compound  space group  theory  volume [Å³/atom]  observed
EuH2  Pnma  PBEsol  12.4  volume = 14.20 Å³/atom (diffraction)
Mg2Si  Pnma  PET-OMAD-S (machine-learned potential)  19.3  Mg2Si (Fm-3m): volume = 21.22 Å³/atom (diffraction)
O3 Sn1 Sr1  R-3c, #167  MACE-MPA-0+D3(BJ) (machine-learned potential)  13.5  O3 Sn1 Sr1 (Pnma): volume = 13.13 Å³/atom (diffraction)
Ba1 Ca1 Pb4  Pnma, #62  PBEsol  32.4  -
Pt3ZnPb2  Cmcm  r²SCAN  20.1  -
Al2 Ga1 P3  C2/m, #12  r²SCAN  16.3  -
Ba3 In4 Sr2  P-3m1, #164  PBEsol  35.8  -
Cd1 Cu1 Ga1 S3  Cm, #8  PET-OMat-S (machine-learned potential)  21.2  -